{"compound": "YLiSe2", "space_group": "R-3m", "method": "DFT-HSE06", "volume [Å³ per atom]": 23}
{"compound": "Fe5O6", "space_group": "P-1", "method": "r²SCAN+U", "volume [Å³ per atom]": 11}
{"compound": "ammonium bromide (NH4Br)", "space_group": "P4/nmm", "method": "DFT-PBE", "volume [Å³ per atom]": 13, "measured": "volume 11.70 Å³/atom (diffraction)"}
{"compound": "CaBe2B2O6", "space_group": "Fddd", "method": "DFT-r2SCAN", "volume [Å³ per atom]": 10}
{"compound": "calcium perchlorate (Ca(ClO4)2)", "space_group": "Fddd", "method": "r²SCAN+rVV10", "volume [Å³ per atom]": 12, "measured": "Ca(ClO4)2 (Pbca): volume 13.46 Å³/atom (295 K, diffraction)"}
{"compound": "TiPdF8", "space_group": "C2", "method": "DFT-r2SCAN", "volume [Å³ per atom]": 13}
{"compound": "Fe2BiPbAgS6", "space_group": "Imm2", "method": "DFT-r2SCAN", "volume [Å³ per atom]": 23}
{"compound": "TlBi2O4Br", "space_group": "Amm2", "method": "r²SCANh", "volume [Å³ per atom]": 19}
{"compound": "GaCa6SiN2", "space_group": "Fm-3m", "method": "DFT-r2SCAN", "volume [Å³ per atom]": 22}
{"compound": "KCu3S2", "space_group": "P-3m1", "system": "no spin", "method": "DFT-PBE", "volume [Å³ per atom]": 25, "measured": "KCu3S2 (C2/m): volume 18.23 Å³/atom (diffraction)"}
{"compound": "Bi2TeSe2", "space_group": "R3m", "method": "r²SCAN+rVV10", "volume [Å³ per atom]": 31, "measured": "Bi2TeSe2 (R-3m): volume 29.43 Å³/atom (diffraction)"}
{"compound": "MgPt3", "space_group": "Pm-3m", "method": "DFT-PBE", "volume [Å³ per atom]": 16, "measured": "MgPt3 (P4/mmm): volume 14.00 Å³/atom (diffraction)"}
{"compound": "NaAlH4", "space_group": "Cmcm", "method": "DFT-PBE", "volume [Å³ per atom]": 15, "measured": "NaAlH4 (I41/a): volume 11.92 Å³/atom (diffraction)"}
{"compound": "K2CrO3", "space_group": "C2/c", "method": "r²SCAN+U", "volume [Å³ per atom]": 15}
{"compound": "Cu5O2Cl6", "space_group": "P-1", "method": "r²SCAN+rVV10", "volume [Å³ per atom]": 19}
{"compound": "calcite-type ferric borate", "method": "r²SCAN+U", "volume [Å³ per atom]": 9, "measured": "volume 8.95 Å³/atom (diffraction)"}
{"compound": "LuB3O6", "space_group": "Ibam", "method": "DFT-PBE", "volume [Å³ per atom]": 10}
{"compound": "Fe3(HPO4)2(OH)5·2H2O", "space_group": "P1", "method": "r²SCAN+U+rVV10", "volume [Å³ per atom]": 9}
{"compound": "IrLaS3", "space_group": "Pnma", "method": "DFT-PBE", "volume [Å³ per atom]": 20}
{"compound": "Cd(CN)2", "space_group": "P-3m1", "method": "DFT-r2SCAN", "volume [Å³ per atom]": 18}
{"compound": "TaRhHg2O6", "space_group": "R3", "method": "DFT-r2SCAN", "volume [Å³ per atom]": 13}
{"compound": "NaPBr6", "space_group": "R3", "method": "DFT-r2SCAN", "volume [Å³ per atom]": 30}
{"compound": "Au2KRbTe2", "space_group": "Pmma", "method": "r²SCAN+rVV10", "volume [Å³ per atom]": 34}
{"compound": "GaCs3Cl6", "space_group": "F-43m", "method": "DFT-r2SCAN", "volume [Å³ per atom]": 35}
{"compound": "ZnBeS2", "space_group": "F-43m", "method": "DFT-r2SCAN", "volume [Å³ per atom]": 17}
{"compound": "ErSeI", "space_group": "Pmmn", "method": "DFT-PBE", "volume [Å³ per atom]": 40}
{"compound": "TiScSi", "space_group": "Pnma", "method": "DFT-PBE", "volume [Å³ per atom]": 18}
{"compound": "SrBe3O4", "space_group": "P-62c", "method": "r²SCAN+rVV10", "volume [Å³ per atom]": 10, "measured": "volume 10.21 Å³/atom (diffraction)"}
{"compound": "KBaYF6", "space_group": "P-6", "method": "DFT-HSE06", "volume [Å³ per atom]": 15}
{"compound": "ZnCo3H", "space_group": "R3m", "method": "DFT-PBEsol", "volume [Å³ per atom]": 9}
{"compound": "AuCuF5", "space_group": "C2/c", "method": "DFT-PBE", "volume [Å³ per atom]": 15, "measured": "AuCuF5 (P-1): volume 13.74 Å³/atom (diffraction)"}
{"compound": "CaNaSb", "space_group": "F-43m", "method": "DFT-r2SCAN", "volume [Å³ per atom]": 33}